Simulation summary

Fe3Co4Ni5 (space group Pmmm, orthorhombic); PET-OMat-S (machine-learned potential); heat of formation -0.05 eV per atom
V2CoNiSiGe (space group I212121, orthorhombic); RPBE (remark: doubtful: it includes the strain energy of another functional's geometry); heat of formation -0.33 eV per atom
tetragonal SrTiO3 (space group I4/mcm), neutral Ti vacancy, 40-atom cell; PBE0; theoretical max. energy gap near EF 1.881 eV; theoretical HOMO-LUMO energy gap ΔEHL 0.000 eV; highest spin moment of any atom 0.471 Bohr magnetons; vs measured: undoped SrTiO3 (perovskite, I4/mcm): band gap 3.22 eV (single crystal, 8 K, photoluminescence)
B20 nickel monosilicide(001) surface (space group P213, cubic), 6.7 Å slab; vdW-DF-C09 (remark: doubtful: it includes the strain energy of another functional's geometry); surface energy γ 1.41 J/m^2
NbPt2Si3 (space group Pmc21, orthorhombic), substitutional arsenic on the silicon site (next to 1 Nb, 5 Pt and 2 Si), on 1 of 12 sublattice sites; PET-OMat-S (machine-learned potential); substitution energy E_sub 0.69 eV
ordered Ga0.5Al0.5N, (11-20) film, film thickness ~8 Å; DFT (PBEsol); ionization potential 5.76 eV
Nb2WMo2 (space group C2/m, monoclinic); PET-MAD-S 1.6 (machine-learned potential) (remark: without LO-TO splitting); maximum zone-center phonon frequency (no LO-TO splitting) 210 cm-1
ordered Si0.75Ge0.25 (space group P3m1, trigonal); rev-vdW-DF2; mixing energy relative to Si and Ge in the P63/mmc structure 26.14 meV/atom
1T-tantalum(IV) selenide, sheet, 1L; optB88-vdW; theoretical energy band gap 0.00 eV; vs measured: bulk TaSe2 (phase not stated): band gap 0 eV (a metal, no gap)
Pt2SSe2Te (space group Pm, monoclinic); PBE+D3(BJ); density of electronic states g(E) within roughly 0.4 eV on either side of the Fermi level 0.293 states/eV per atom
WC-type niobium(III) nitride, -0.5% biaxial strain in the (0001) plane; DFT (PBE); density of electronic states g(E) within roughly 0.4 eV on either side of the Fermi level 0.123 states/eV per atom
Sb2SeTe2 (space group R3m), sheet, 2 layers; HSE06@PBE (remark: doubtful); CBM depth below vacuum 3.89 eV
In2AlP3(11-20) surface (space group P3m1, trigonal), 8.1 Å slab; HSE06@PBE; ionization potential 5.85 eV
ordered InP0.5As0.5 (space group P3m1, trigonal); optB88-vdW; heat of formation -0.22 eV per atom
dimagnesium silicate (space group Fd-3m, cubic), neutral magnesium on the silicon site, vs. pure elements, 56 atoms/cell; DFT (PBE); formation enthalpy 6.18 eV
ordered Ta0.5Nb0.5Ru(110) surface (space group P4/mmm, tetragonal), 8.7 Å slab; optB86b-vdW; vacuum work function 4.84 eV
wurtzite boron nitride(10-10) surface, 6.6 Å slab; DFT (PBE); avg. NN distance rNN 1.424 angstrom; extent of the slab's atomic coordinates along the surface normal 8.095 angstrom; shortest interatomic distance 1.424 angstrom
Mg2SnSiO6 (space group R3, rhombohedral), substitutional aluminum on the magnesium site (site 1 of 2), on 1 of 8 sublattice sites; DFT (PBEsol); a 5.062 angstrom; c-axis length 13.46 angstrom; mean dopant-site bond length (CN = 6) 1.980 angstrom; per-atom volume change ΔV/V0 -0.423 %
AuInSe2 (space group R3m); PET-OMAD-S (machine-learned potential) (remark: without LO-TO splitting); maximum zone-center phonon frequency (no LO-TO splitting) 211 cm-1
RbLaF4 (space group R-3m, rhombohedral); PBEsol+D3(BJ); heat of formation -3.88 eV per atom
ordered In0.5Ga0.5S (space group P63mc, hexagonal), sheet, 1L; PBE+D3(BJ); heat of formation -0.58 eV per atom
Nb2CO (space group R-3m, rhombohedral); MACE-MPA-0 (machine-learned potential); atomic volume 11.6 Å3/atom
MgZnSnGeO6 (space group R3), In substituting for Zn, 1 in 4; optB88-vdW (remark: doubtful: it includes the strain energy of another functional's geometry); substitution energy E_sub 1.09 eV
hcp copper(0001) surface, 4.1 Å slab; DFT (r2SCAN); density of electronic states g(E) within roughly 0.2 eV on either side of the Fermi level 0.323 states/eV per atom
Pt3Zn3Ge2 (space group Pm, monoclinic), substitutional magnesium on the zinc site (next to 5 Pt and 1 Zn), doped with 8.33% magnesium; DFT (r2SCAN); density of electronic states g(E) within roughly 0.4 eV on either side of the Fermi level 0.304 states/eV per atom
LaNi2Si(11-20) surface (space group R-3m, rhombohedral), 6.0 Å slab; DFT (PBEsol); density of electronic states g(E) within roughly 0.2 eV on either side of the Fermi level 1.015 states/eV per atom
indium gallium zinc oxide(11-20) surface (space group R3m, rhombohedral), 6.6 Å slab; PET-OMat-S (machine-learned potential); surface energy γ 0.95 J/m^2
InGa2As3 (space group P3m1, trigonal); PET-MAD-S 1.6 (machine-learned potential); heat of formation -0.40 eV per atom
Li3Ag5 (space group P3m1, trigonal), substitutional zinc on the silver site (site 4 of 5), doped with 20% zinc; LAK; density of electronic states g(E) within roughly 0.4 eV on either side of the Fermi level 0.316 states/eV per atom
lead metastannate (space group R3c, rhombohedral); DFT (PBEsol); a 5.775 angstrom; c-axis length 14.09 angstrom
Nb3CN2(001) surface (space group Immm, orthorhombic), 9.5 Å slab; DFT (PBE); avg. NN distance rNN 2.138 angstrom; extent of the slab's atomic coordinates along the surface normal 7.804 angstrom; shortest interatomic distance 2.058 angstrom
W4Re(100) surface (space group C2/m, monoclinic), 19.4 Å slab; DFT (PBE); avg. NN distance rNN 2.664 angstrom; extent of the slab's atomic coordinates along the surface normal 17.76 angstrom; shortest interatomic distance 2.520 angstrom